DFT results

According to N12, HfCrAs2 (P-3m1) (-1% (0001) biaxial strain) has a density of states within about 0.4 eV of the Fermi level of 0.588 states/eV per atom, a largest spin moment on one atom of 2.248 μB, an energy relative to the unstrained cell of 1.794 meV/atom and a mean in-plane stress, positive in tension of -1.652 GPa.
According to vdW-DF2, Ag2AuSc (P4mm) has a volume of 20.9 Å³ per atom.
At the r²SCAN+D3(BJ) level, CaBaSe2O6 (R-3) shows a formation energy of -2.03 eV per atom.
According to r2SCAN, AlGa5N4As2 (P3m1) has a density of 5.540 g/cm³, a mean distance to the nearest neighbour of 2.030 Å, a lattice constant a of 3.417 Å, a lattice constant c of 17.24 Å and a mean distance from the As site to its 4 nearest neighbours of 2.344 Å.
At the HSE06 level, BaCaN4 (C2) (-2% biaxial strain in the (001) plane) (remark: doubtful: the k-mesh, or the interpolation on it, may be too coarse) shows a lowest optical phonon at the zone centre (negative if imaginary) of 125.3 cm⁻¹.
At the LDA level, In4P2AsSb (I-42m) shows a volume of 27.8 Å³ per atom.
At the LDA level, PbCdMgSiPAs3 (P1) (remark: doubtful: it includes the strain energy of another functional's geometry) shows an energy of mixing from Mg2PbSiPAs3 and Cd2PbSiPAs3 in the P1 structure of -1.362 meV/atom.
At the HSE06 level, ErAuCu4 (F-43m) (-2.4% biaxial strain in the (001) plane) shows a density of states within about 0.2 eV of the Fermi level of 0.379 states/eV per atom, a spin polarisation near the Fermi level of -7.13 % and a largest spin moment on one atom of 3.031 μB.
At the r2SCAN level, Al7PAs6 (R3m) (in the Ga7PAs6 lattice) shows a theoretical band gap of 1.75 eV.
According to PBEsol+D3, SnNaN (P6_3mc) has a theoretical band gap of 1.18 eV.
At the PBEsol level, SrAg3AlGa (P63/mmc) shows a bulk modulus of 74 GPa.
At the TASK level, orthorhombic silicon disulfide (Ibam) (-1.5% [100] uniaxial strain) shows a theoretical smallest direct gap of 4.657 eV.
According to LDA, Cd4Mg2TeSSe4 (C2/m) has a volume of 21.8 Å³ per atom.
At the r²SCAN+SOC level, CuLuSe2 (P3m1) shows a theoretical band gap of 0.85 eV.
At the HSE06 level, B2 CoGa (Pm-3m) (+2.25% shear strain between [001] and [110]) (remark: without LO-TO splitting) shows a highest zone-center phonon frequency of 256 cm⁻¹.
According to PBEsol, Sn2Ge5C (Cmm2) (+1.6% biaxial strain parallel to (100), zero out-of-plane strain) (remark: without LO-TO splitting) has a highest zone-center phonon frequency of 463 cm⁻¹.
At the r²SCAN+D3(BJ) level, In2Ga2Se3Te (Cm) (-1% biaxial strain in the (100) plane) shows a theoretical band gap of 1.08 eV.
According to GLLB-SC, ZnGaAsS (R3m) (+2.25% biaxial strain in the (0001) plane, other dimensions held) has a theoretical band gap of 1.52 eV.
At the r²SCAN+rVV10 level, tin(II) telluride (P6_3mc) shows a volume of 33.8 Å³ per atom. Experimentally, SnTe (Fm-3m) has a volume of 31.11 Å³/atom (diffraction).
According to PBEsol, ScAgSiSe4 (I-4) has a volume of 24.8 Å³ per atom.
According to r²SCAN+SOC, CaAu2AgZn2 (P-3m1) has a formation energy of -0.45 eV per atom.
At the PET-MAD-S 1.6 (machine-learned potential) level, Sr3AsClBr2 (P4/mmm) shows an elastic constant C44 of 13.23 GPa, a Poisson's ratio (Hill average) of 0.237, a longitudinal speed of sound in a polycrystal of 3.976 km/s, a transverse speed of sound in a polycrystal of 2.334 km/s and an elastic Debye temperature of 237.8 K.
At the r2SCAN level, hexagonal gadolinia (P-3m1) (-2.4% (10-10) biaxial strain) shows a lowest optical phonon at the zone centre (negative if imaginary) of 107.8 cm⁻¹.
According to HSE06, Al3CoTi2 (R-3m) (external pressure of 2 GPa) has a theoretical band gap of 0.00 eV.
At the r2SCAN level, InB2P2Sb (P3m1) shows a lowest optical phonon at the zone centre (negative if imaginary) of 63.98 cm⁻¹.
According to PET-MAD-S 1.6 (machine-learned potential), Zn8SeTe7 (P-42m) (remark: without LO-TO splitting) has a highest zone-center phonon frequency of 203 cm⁻¹.
According to r2SCAN, Zn3Mg2SSe4 (Cm) has a volume of 23.4 Å³ per atom.
At the PBEsol level, aluminium sulfide (Pbcn) shows a lowest optical phonon at the zone centre (negative if imaginary) of 118.8 cm⁻¹.
At the r2SCAN level, BaLiSb (P6_3/mmc) shows a volume of 32.1 Å³ per atom. As measured, BaLiSb (P63/mmc) has a volume of 31.22 Å³/atom (293 K, diffraction).
At the PET-OMAD-S (machine-learned potential) level, Pb2SiGe5 (Cm) shows a bulk modulus of 51 GPa.
According to SCAN0, GaInLi2S4 (I-4) has a theoretical band gap of 4.64 eV.
According to AM05, NbIn3S4 (I-43m) has a theoretical band gap of 1.96 eV.